DFT results

Q: What does DFT-LDA give for SiGa (#119)?
A: The average DOS within approximately ±0.2 eV of the Fermi level is 0.412 states/eV per atom and the avg. Fermi velocity vF is 11.95 10⁵ m/s.

Q: What does PW91 give for Ni₆BSi₂ (#189)?
A: The average DOS within approximately ±0.2 eV of the Fermi level is 0.468 states/eV per atom.

Task: estimate the DFT (PBEsol) result for PdMg3 (Pm-3m).
Answer: average DOS within approximately ±0.2 eV of the Fermi level 0.322 states/eV per atom, avg. Fermi velocity vF 9.935 10⁵ m/s, Voigt–Reuss–Hill shear modulus 31.36 GPa, Young's modulus E in the Hill approximation 81.44 GPa, C11 84.03 GPa and C12 58.95 GPa

Task: estimate the DFT-LDA result for Si₂GeC (#8).
Answer: average DOS within approximately ±0.2 eV of the Fermi level 0.104 states/eV per atom

Task: estimate the LDA (VWN) result for FeNiB (#46) (+2.4% equibiaxial strain in (001)).
Answer: average DOS within approximately ±0.2 eV of the Fermi level 0.807 states/eV per atom, spin polarization near the Fermi level -35.41 % and highest spin magnetic moment among all atomic sites 1.731 Bohr magnetons

Q: What does DFT-LDA give for CoNi₃ (#166)?
A: The average DOS within approximately ±0.2 eV of the Fermi level is 1.228 states/eV per atom, the avg. Fermi velocity vF is 2.892 10⁵ m/s, the spin polarization near the Fermi level is -70.87 % and the highest spin magnetic moment among all atomic sites is 1.540 Bohr magnetons.
Measurements on CoNi3 (alloy, Fm-3m) find an ordered moment of 1.9 μB (for Co, neutron diffuse scattering).

Q: What does DFT (PBEsol) give for a 2D slab of NbWS₂Te₂ (-0.5% equibiaxial in-plane strain)?
A: The average DOS within approximately ±0.2 eV of the Fermi level is 0.798 states/eV per atom.

Q: What does r2SCAN+D3(BJ) give for HfCl₃ (hafnium trichloride) (#193) (under 1.5 GPa) (remark: doubtful)?
A: The average DOS within approximately ±0.2 eV of the Fermi level is 0.299 states/eV per atom.

Task: estimate the PW91 result for B2 AuZn (#221).
Answer: average DOS within approximately ±0.2 eV of the Fermi level 0.238 states/eV per atom, avg. Fermi velocity vF 14.90 10⁵ m/s, ħω_p (directional average) 9.305 eV and orientation-averaged ρλ product 8.429 10⁻¹⁶ Ω m²

Task: estimate the WC result for TaWN2 (P3m1) (-2% uniaxial strain along [0001]).
Answer: average DOS within approximately ±0.2 eV of the Fermi level 0.682 states/eV per atom and avg. Fermi velocity vF 3.019 10⁵ m/s

Task: estimate the r2SCAN meta-GGA result for diamond-structure Pb (Fd-3m).
Answer: average DOS within approximately ±0.2 eV of the Fermi level 0.250 states/eV per atom, avg. Fermi velocity vF 8.793 10⁵ m/s, Voigt–Reuss–Hill shear modulus 9.66 GPa, Young's modulus E in the Hill approximation 26.19 GPa, C11 37.67 GPa and C12 26.33 GPa
In experiments on Pb (Fm-3m), the shear modulus is 5.4 GPa (approximate) and the Young's modulus is 16 GPa (thin rod).

Task: estimate the DFT (PBE) result for FePtNi (#156).
Answer: average DOS within approximately ±0.2 eV of the Fermi level 0.896 states/eV per atom, avg. Fermi velocity vF 3.930 10⁵ m/s, spin polarization near the Fermi level -58.97 % and highest spin magnetic moment among all atomic sites 2.830 Bohr magnetons

Q: What does LAK give for Cr₃NiBi₄ (#164) (lattice parameters set to Cr₃NiSb₄ values)?
A: The average DOS within approximately ±0.2 eV of the Fermi level is 0.340 states/eV per atom, the spin polarization near the Fermi level is 60.52 % and the highest spin magnetic moment among all atomic sites is 3.582 Bohr magnetons.

Q: What does PBE+D3(BJ) give for SrCaCd4Bi4 (P2/m) (+1.5% biaxial strain in the (001) plane) (remark: doubtful: the average over energy may be far from the value at the Fermi level itself, and can even change the other way)?
A: The average DOS within approximately ±0.2 eV of the Fermi level is 0.047 states/eV per atom.

Q: What does r2SCAN meta-GGA give for ReMoO₆ (#99) (+3% [100] uniaxial strain)?
A: The average DOS within approximately ±0.2 eV of the Fermi level is 0.167 states/eV per atom.

Task: estimate the WC result for MoCSi (I4mm).
Answer: average DOS within approximately ±0.2 eV of the Fermi level 0.412 states/eV per atom and avg. Fermi velocity vF 4.700 10⁵ m/s

Task: estimate the DFT (PBE) result for KNaTa2S6 (P4/mmm) (at 8 GPa) (remark: doubtful).
Answer: average DOS within approximately ±0.2 eV of the Fermi level 0.289 states/eV per atom

Q: What does DFT (PBE) give for Pd (palladium) (#225)?
A: The average DOS within approximately ±0.2 eV of the Fermi level is 2.228 states/eV per atom, the avg. Fermi velocity vF is 2.786 10⁵ m/s, the Voigt–Reuss–Hill shear modulus is 43.12 GPa, the Young's modulus E in the Hill approximation is 119.2 GPa, the C11 is 201.6 GPa and the C12 is 153.0 GPa.
Experimentally, Pd (Fm-3m) has a shear modulus of 43 GPa (polycrystal), a Young's modulus of 112 GPa, a C11 of 227.1 GPa (single crystal, 300 K) and a C12 of 176 GPa (cubic, single crystal, 298 K, adiabatic).

Task: estimate the DFT-LDA result for In₄N₃As (#38) (+1% equibiaxial strain in (010)).
Answer: average DOS within approximately ±0.2 eV of the Fermi level 0.115 states/eV per atom, strain energy 1.916 meV atom⁻¹ and direction-averaged in-plane stress σip (positive for tension) 1.700 GPa

Q: What does DFT (PBEsol) give for LaPt2B2C (I4/mmm)?
A: The average DOS within approximately ±0.2 eV of the Fermi level is 0.377 states/eV per atom.

Q: What does DFT (PBEsol) give for A15 niobium-tin (under 3 GPa)?
A: The average DOS within approximately ±0.2 eV of the Fermi level is 1.428 states/eV per atom.

Q: What does GFN1-xTB (tight binding) give for MoZrS4 (Cmmm) (at 2 GPa)?
A: The average DOS within approximately ±0.2 eV of the Fermi level is 1.188 states/eV per atom.

Task: estimate the DFT (PBEsol) result for Hg2BiBr (R-3m) (at 6 GPa).
Answer: average DOS within approximately ±0.2 eV of the Fermi level 0.442 states/eV per atom and avg. Fermi velocity vF 6.848 10⁵ m/s

Q: What does DFT (PBE) give for CoAuCuIn (#216) ((110) plane strained biaxially by -3.6%, remaining dimensions unchanged)?
A: The average DOS within approximately ±0.2 eV of the Fermi level is 0.620 states/eV per atom, the avg. Fermi velocity vF is 4.869 10⁵ m/s, the spin polarization near the Fermi level is -11.92 % and the highest spin magnetic moment among all atomic sites is 0.249 Bohr magnetons.